Simulation summary

crystal & space group & method & remark & magnetic moment [μB/atom] & experiment \\
\hline
ZrNi3Ge2 & C2/m & r²SCAN+rVV10 & the magnetic order is undecided & 0.0 & - \\
K2Ca2Ge2O7 & P-31m & r²SCAN & - & 0.0 & - \\
orthorhombic SmFeAl4 & Pmma & r²SCAN & 4f moments left out & 0.0 & - \\
monoclinic Zr2TaTe6 & C2/m & vdW-DF3-opt2 & - & 0.0 & - \\
orthorhombic Ti2GeO5 & Pmmn & HSE06 & - & 0.0 & - \\
tetragonal TiGeO4 & I4_1md & HSE06 & - & 0.0 & - \\
Ba3In2O6 & I4/mmm & r²SCAN+rVV10 & - & 0.0 & - \\
orthorhombic Ca3CdO4 & Cmmm & HSE06 & - & 0.0 & - \\
ε-Ag2V4O11 & - & r²SCAN+rVV10 & - & 0.0 & - \\
orthorhombic CaTm2O4 & Pnma & r²SCAN & 4f moments left out & 0.0 & - \\
monoclinic ErBO3 & C2/c & r²SCAN & 4f moments left out & 0.0 & - \\
tetragonal GdMnSi & P4/nmm & r²SCAN & the magnetic order is undecided & 2.6 & saturation moment per atom 1.667 μB (magnetisation) \\
CuZn2GaS4 & I-4 & r²SCAN & - & 0.0 & - \\
Ag2Ta4O11 & R-3c & HSE06 & - & 0.0 & - \\
cubic Cs2NaScI6 & Fm-3m & r²SCAN+rVV10 & - & 0.0 & - \\
monoclinic Pb2VO2(SeO3)2Cl & P2_1 & r²SCAN+rVV10 & - & 0.0 & - \\